Calculated properties

When the (001) surface of Sr2CuP2O8 (space group C2/m) (18.8 Å film) is calculated with HSE06 hybrid DFT (remark: not the ground state), the ionization potential (IP) is 7.1 eV.
We ran r2SCAN meta-GGA on the neutral point defect V_C in Ta2W4CN5 (space group P3m1) (supercell of 48 atoms) and found that its mean outward relaxation of the nearest neighbours around the defect is -0.014 Å and its maximum host-atom displacement is 0.059 Å.
We ran PET-OMAD-S (machine-learned potential) on the (001) surface of Au6Ag5Cu (space group Immm) (18.2 Å film) and found that its surface energy per unit area is 1.2 J m-2.
When the (010) surface of Sc6IrCo5 (space group Cmmm) (19.7 Å thin film) is calculated with BEEF-vdW, the density of states within about 0.2 eV of the Fermi energy is 0.592 states/eV per atom and the largest atomic spin magnetic moment is 0.912 μ_B.
We ran SevenNet-l3i5 (machine-learned potential) on the point defect Ta_Te in a sheet of TeSe2 (site fraction 1/16) and found that its ΔE_sub is -2.9 eV.
In experiments on undoped ScCuO2 (3-layer polytype, R-3m), the optical gap is 3.88 eV (powder, UV-vis absorption spectra). We ran r2SCAN meta-GGA on the point defect Cd_Sc in delafossite ScCuO2 (space group R-3m) (site fraction 1/13) and found that its calculated max. energy gap near EF is 2.609 eV and its calculated ε(lowest unoccupied) − ε(highest occupied) is 0.000 eV.
When the (110) surface of Fe4CoPt2Ni (space group P4mm) (7.5 Å film) is calculated with r2SCAN meta-GGA, the density of states within about 0.2 eV of the Fermi energy is 0.683 states/eV per atom, the spin polarisation near the Fermi level is -61.93 % and the largest atomic spin magnetic moment is 3.427 μ_B.
We ran PBEsol+DMFT on Cd substituting for In in InCuFe2Se4 (space group I-42m) (1 in 4) and found that its largest persistent d-electron local moment in the paramagnet is 3.851 μ_B and its max. instantaneous d moment is 3.888 μ_B.
We ran HSE06 hybrid DFT on a neutral Co vacancy in a sheet of CoTeMoO6 (36-atom cell) (remark: not the ground state) and found that its calculated ε(lowest unoccupied) − ε(highest occupied) is 1.444 eV, its cell spin magnetic moment is 11 μ_B and its largest atomic spin magnetic moment is 3.147 μ_B.
We ran rVV10 on the point defect Cu_Ir in Ir4Ni (space group C2/m) (site fraction 1/24) and found that its density of states within about 0.4 eV of the Fermi energy is 1.147 states/eV per atom.
When the (100) surface of Fe2Pt2Pd5 (space group C2/m) (8.2 Å thin film) is calculated with r2SCAN meta-GGA (remark: doubtful: it includes the strain energy of another functional's geometry), the surface energy per unit area is 1.9 J m-2.
We ran PET-OMat-S (machine-learned potential) on Mg2Hf3ZrIn2 (space group Fmmm) and found that its E_form is -0.1 eV per atom.
When the (010) surface of ZrCoGe (space group Pnma) (7.8 Å film) is calculated with r2SCAN+rVV10, the density of states within about 0.2 eV of the Fermi energy is 0.772 states/eV per atom.
We ran DFT (PBEsol) on the (100) surface of RbNaO (space group P4/nmm) (10.1 Å thin film) and found that its ionization potential (IP) is 2.4 eV.
We ran HSE06 hybrid DFT on the (110) surface of Sc3Zn2In (space group P4/mmm) (11.7 Å thin film) and found that its density of states within about 0.2 eV of the Fermi energy is 0.630 states/eV per atom.
We ran r2SCAN+rVV10 on the point defect Pd_Al in AlN (space group Fm-3m) (site fraction 1/27) and found that its cell spin magnetic moment is 1 μ_B and its largest atomic spin magnetic moment is 0.573 μ_B.
We ran HSE06 hybrid DFT on the (110) surface of NbRhSb (space group F-43m) (8.7 Å thin film) (remark: doubtful: this k-mesh is coarse for a metal) and found that its ionization potential (IP) is 4.7 eV.
We ran vdW-DF2 on Hf substituting for Fe in Ru2FeAl (space group R-3m) (1 in 8) (remark: doubtful: it includes the strain energy of another functional's geometry) and found that its ΔE_sub is -1.8 eV.
We ran r2SCAN meta-GGA on the (101) surface of Zr4GaSi (space group P4/mcc) (4.1 Å thin film) and found that its density of states within about 0.2 eV of the Fermi energy is 1.329 states/eV per atom.
We ran DFT (PBEsol) on HfZrTaTiO8 (space group P2) and found that its density of states within about 0.4 eV of the Fermi energy is 0.401 states/eV per atom, its spin polarisation near the Fermi level is 46.71 %, its largest atomic spin magnetic moment is 0.465 μ_B and its formation energy referenced to the C222 phases of Hf2TaTiO8 and Zr2TaTiO8 is 0.642 meV per atom.
We ran DFT-LDA on the point defect Ag_Pd in La2Pd2In (space group P4/mbm) (site fraction 1/12) and found that its density of states within about 0.4 eV of the Fermi energy is 0.690 states/eV per atom.
We ran DFT (PBEsol) on the (100) surface of Cr4Fe (space group C2/m) (11.5 Å film) and found that its average nearest-neighbour interatomic distance is 2.364 Å, its film thickness (nucleus to nucleus) is 10.15 Å and its shortest interatomic distance d_min is 2.324 Å.
We ran rVV10 on Ag2CuAl2 (space group Fmmm) and found that its lattice parameter a is 4.094 Å, its length of lattice vector b is 4.082 Å, its unit-cell edge length c is 19.39 Å, its density is 6.830 g/cm^3, its average nearest-neighbour interatomic distance is 2.794 Å and its mean nearest-neighbour (NN) distance of aluminum for a coordination number of 8 is 2.847 Å.
When the (100) surface of TiCoNi2Si2 (space group P21/m) (11.4 Å thin film) is calculated with DFT-LDA, the work function is 4.8 eV.